formula  space group  case  functional  remark  result  measured
anticotunnite Mg2Ge  -  biaxially strained by -0.8% in the (001) plane  AM05  -  near-Fermi-level density of states (DOS, window half-width ≈ 0.4 eV) 0.226 states/eV per atom  -
LaSb2  P4/nmm, No. 129  -  r2SCAN  doubtful: it relaxed to a cell whose proportions differ from the given one's by over 8%  near-Fermi-level density of states (DOS, window half-width ≈ 0.4 eV) 0.743 states/eV per atom  -
Zr2Si  Pnma  +2.4% biaxial strain in the (001) plane  mBEEF  -  near-Fermi-level density of states (DOS, window half-width ≈ 0.4 eV) 0.849 states/eV per atom  -
Rh2USi2  Fmmm, No. 69  -  HSE06  -  near-Fermi-level density of states (DOS, window half-width ≈ 0.4 eV) 0.372 states/eV per atom; maximum local spin moment 2.180 Bohr magnetons  Rh2USi2 (I4/mmm): ordered moment 1.96 μB (for U, at 4.2 K, by neutron diffraction, on a polycrystal)
MnCo4Ge6  I-42m  -  vdW-DF-cx  -  near-Fermi-level density of states (DOS, window half-width ≈ 0.4 eV) 0.428 states/eV per atom; spin polarisation in the vicinity of the Fermi level -18.51 %; maximum local spin moment 3.885 Bohr magnetons  -
SnZr3Se6Te2  P1, No. 1  at 2 GPa  r2SCAN+D3(BJ)  -  near-Fermi-level density of states (DOS, window half-width ≈ 0.4 eV) 0.197 states/eV per atom  -
Na6CuS4  P63mc  -  PBEsol  -  near-Fermi-level density of states (DOS, window half-width ≈ 0.4 eV) 0.524 states/eV per atom; spin polarisation in the vicinity of the Fermi level -20.51 %; maximum local spin moment 0.295 Bohr magnetons  -
Ni3CoCa2  C2/m, No. 12  uniaxial strain ∥ [010]: +3.6%, transverse dimensions constant  PBEsol  -  near-Fermi-level density of states (DOS, window half-width ≈ 0.4 eV) 1.069 states/eV per atom; maximum local spin moment 1.150 Bohr magnetons; elastic strain energy 8.848 meV per atom; uniaxial tensile stress (negative in compression) 5.165 GPa  -
Ni3FeY4  I4/mmm, No. 139  -  PBEsol  -  near-Fermi-level density of states (DOS, window half-width ≈ 0.4 eV) 0.786 states/eV per atom; Voigt–Reuss–Hill shear modulus 39.31 GPa; VRH-averaged elastic modulus E 103.7 GPa; second-order elastic constant C11 145.8 GPa; second-order elastic constant C12 74.22 GPa; second-order elastic constant C13 65.68 GPa  -
Fe8PtPdCo2  C2/m, No. 12  -  optPBE-vdW  -  near-Fermi-level density of states (DOS, window half-width ≈ 0.4 eV) 1.033 states/eV per atom; spin polarisation in the vicinity of the Fermi level -38.86 %; maximum local spin moment 2.575 Bohr magnetons  -
Sn2MoHfS8  C2/m, No. 12  biaxially strained by +1.6% in the (001) plane  LDA  -  near-Fermi-level density of states (DOS, window half-width ≈ 0.4 eV) 0.472 states/eV per atom  -
Ni4Ru2WMoSi10  C2, No. 5  -  r2SCAN  -  near-Fermi-level density of states (DOS, window half-width ≈ 0.4 eV) 0.343 states/eV per atom  -
Ir5CrSc6  Immm, No. 71  at 1.5 GPa  MVS  -  near-Fermi-level density of states (DOS, window half-width ≈ 0.4 eV) 0.218 states/eV per atom; spin polarisation in the vicinity of the Fermi level 22.83 %; maximum local spin moment 3.646 Bohr magnetons  -
BiTe  Fm-3m, No. 225  -  r2SCAN  -  near-Fermi-level density of states (DOS, window half-width ≈ 0.4 eV) 0.756 states/eV per atom  -
Ni2FeCa4C5  C2/m, No. 12  -  r2SCAN  not the ground state  near-Fermi-level density of states (DOS, window half-width ≈ 0.4 eV) 0.282 states/eV per atom; spin polarisation in the vicinity of the Fermi level -36.83 %; maximum local spin moment 2.320 Bohr magnetons  -
lacunar spinel GaTi4S8  -  -  BLYP  -  near-Fermi-level density of states (DOS, window half-width ≈ 0.4 eV) 0.770 states/eV per atom  -
Ti2CrCN2  Fmm2  -  MS-B86bl  -  near-Fermi-level density of states (DOS, window half-width ≈ 0.4 eV) 0.267 states/eV per atom; maximum local spin moment 2.385 Bohr magnetons  -
Ru4YSi6  I-42m, No. 121  -4.5% [110] uniaxial strain  HSE06  -  near-Fermi-level density of states (DOS, window half-width ≈ 0.4 eV) 0.282 states/eV per atom  -
Ir2ScHf  P4_2/mmc, No. 131  uniaxial strain ∥ [100]: +3.6%, transverse dimensions constant  PBEsol  doubtful: the cells may differ in a second way, such as a distortion that only some of them made, so their differences needn't come from the stated change  near-Fermi-level density of states (DOS, window half-width ≈ 0.4 eV) 0.690 states/eV per atom  -
TaZrMg2N4  Imma, No. 74  Imma atomic arrangement with 62% mixed pairs  LDA  -  near-Fermi-level density of states (DOS, window half-width ≈ 0.4 eV) 0.138 states/eV per atom  -
Rh8W3Mo  Cm, No. 8  chemically ordered, Cm  HSE06  -  near-Fermi-level density of states (DOS, window half-width ≈ 0.4 eV) 0.531 states/eV per atom  -
SnFe3S2  P6_3/mmc, No. 194  -  HSE06  -  near-Fermi-level density of states (DOS, window half-width ≈ 0.4 eV) 0.256 states/eV per atom; spin polarisation in the vicinity of the Fermi level -37.49 %; maximum local spin moment 3.204 Bohr magnetons  -
Bi2FeCoO8  Cmmm, No. 65  -  LDA  doubtful: the run may have ended in a false, metastable or unconverged electronic or spin state  near-Fermi-level density of states (DOS, window half-width ≈ 0.4 eV) 0.539 states/eV per atom; spin polarisation in the vicinity of the Fermi level -53.15 %; maximum local spin moment 1.960 Bohr magnetons  -
Sc5Ga3  P63/mcm  -  PBEsol  -  near-Fermi-level density of states (DOS, window half-width ≈ 0.4 eV) 1.152 states/eV per atom  -
4Hb-TaSe2  P63/mmc  -2.4% uniaxial strain along [11-20], other dimensions held  r2SCAN+D3(BJ)  -  near-Fermi-level density of states (DOS, window half-width ≈ 0.4 eV) 0.516 states/eV per atom; elastic strain energy 6.741 meV per atom; uniaxial tensile stress (negative in compression) -3.949 GPa  -
Mo3Ni2O8  P6_3mc, No. 186  -  PBEsol  doubtful: this method may have relaxed the cell to another structure than the given one  near-Fermi-level density of states (DOS, window half-width ≈ 0.4 eV) 0.412 states/eV per atom; spin polarisation in the vicinity of the Fermi level -36.16 %; maximum local spin moment 1.457 Bohr magnetons  ordered moment 1.47 μB (hexagonal, polar honeycomb M2Mo3O8 type, single crystal, for Ni, 2 K, single-crystal neutron diffraction)
Lu2Br5  P2_1/m, No. 11  +3% [010] uniaxial strain  r2SCAN+SOC  doubtful: the average over energy may be far from the value at the Fermi level itself, and can even change the other way  near-Fermi-level density of states (DOS, window half-width ≈ 0.4 eV) 0.369 states/eV per atom  -
Ni3Fe8Mn  Pmmm, No. 47  at 10 GPa  OFR2  -  near-Fermi-level density of states (DOS, window half-width ≈ 0.4 eV) 0.902 states/eV per atom; spin polarisation in the vicinity of the Fermi level -43.69 %; maximum local spin moment 3.190 Bohr magnetons  -
SnCu14Mn  P4/mmm, No. 123  -  r2SCAN  -  near-Fermi-level density of states (DOS, window half-width ≈ 0.4 eV) 0.305 states/eV per atom; spin polarisation in the vicinity of the Fermi level -6.50 %; maximum local spin moment 4.126 Bohr magnetons  -
CuNi2RuFe2  C2, No. 5  all spins aligned parallel  PBEsol  -  near-Fermi-level density of states (DOS, window half-width ≈ 0.4 eV) 1.091 states/eV per atom; spin polarisation in the vicinity of the Fermi level -1.85 %; maximum local spin moment 2.350 Bohr magnetons  -
TiV3O8  Pm  -  PBEsol  -  near-Fermi-level density of states (DOS, window half-width ≈ 0.4 eV) 0.360 states/eV per atom; spin polarisation in the vicinity of the Fermi level 73.34 %; maximum local spin moment 1.066 Bohr magnetons  -
Fe5Sn2Si  Cmmm  -  PBEsol  not the ground state  near-Fermi-level density of states (DOS, window half-width ≈ 0.4 eV) 1.029 states/eV per atom; spin polarisation in the vicinity of the Fermi level 14.45 %; maximum local spin moment 2.590 Bohr magnetons  -